monoclinic Hf3ZrC2N2 (space group No. 6), +1% strain along [001], no Poisson relaxation by vdW-DF-cx => electronic DOS in a window of about ±0.2 eV centered on the Fermi energy 0.250 states/eV per atom
orthorhombic Ge3Si7 (space group No. 44) by PBEsol => V/N 21 Å³/atom
rock-salt ZnTe (space group Fm-3m) by LDA (remark: without LO-TO splitting) => highest phonon wavenumber at q = 0 (without LO–TO splitting) 85 1/cm [expt.: ZnTe (zinc blende, F-43m): highest zone-centre phonon = 177 cm⁻¹ (single crystal, 300 K, off-resonance Raman)]
orthorhombic TaMoCo2 (space group No. 65) by PBEsol => V/N 13 Å³/atom
rhombohedral PbAl2ZrO6 (space group No. 155) by PBE0@PBE => calculated minimum direct band gap 5.198 eV
tetragonal LaMn4P4 (space group No. 87) by PBE => largest single-site spin moment (m_max) 0.000 μB
wurtzite MgTe (space group P63mc), +1% uniaxial strain along [1-100] by LDA => calculated minimum direct band gap 2.237 eV [expt.: unstrained MgTe (β, wurtzite, P63mc): band gap = 3.49 eV (direct)]
rhombohedral Al7P2As5 (space group No. 160) by PET-MAD-S 1.6 (machine-learned potential) => shear modulus (VRH average) 41.63 GPa, Hill Young's modulus EH 104.4 GPa, single-crystal elastic constant C11 134.4 GPa, single-crystal elastic constant C12 43.05 GPa, single-crystal elastic constant C13 34.32 GPa, single-crystal elastic constant C33 144.4 GPa
Ru3Si2 (space group P-6m2) by r2SCAN => density 8.166 g/cm^3, avg. NN distance rNN 2.421 Å, lattice parameter a 4.029 Å, c 5.199 Å, Si-site bond distance averaged over the first neighbor shell 2.538 Å
cubic SrRuO3 (space group No. 221) by vdW-DF-C09 => net magnetic moment μ 0.3 μB/atom [expt.: SrRuO3 (Pnma): saturation moment per atom = 0.32 μB]
cubic Li2Sr (space group No. 227) by PBEsol => lowest Γ-point phonon frequency excluding acoustic modes (imaginary reported as negative) 99.39 1/cm
cubic CrTe2 (space group No. 205) by MACE-MPA-0 (machine-learned potential) (remark: doubtful: it includes the strain energy of another functional's geometry) => ΔEf -0.2 eV per atom
monoclinic Tl4Ga4SSe7 (space group No. 6), (001)-plane biaxial strain: +3% by rev-vdW-DF2 => lattice parameter a 7.058 Å, lattice parameter b 4.049 Å, c 15.91 Å, density 6.141 g/cm^3, avg. NN distance rNN 2.561 Å, shortest S nearest-neighbour distance 2.635 Å
orthorhombic Ga3AlP3Sb (space group No. 25) by GFN1-xTB (tight binding) => θD from the mean sound velocity 318.4 K
double perovskite La2CrFeO6 (space group No. 148) by MACE-MPA-0 (machine-learned potential) (remark: not the ground state; without LO-TO splitting) => highest phonon wavenumber at q = 0 (without LO–TO splitting) 561 1/cm
RuIr3O8 (space group C2/m) by PBE => electronic DOS in a window of about ±0.4 eV centered on the Fermi energy 0.471 states/eV per atom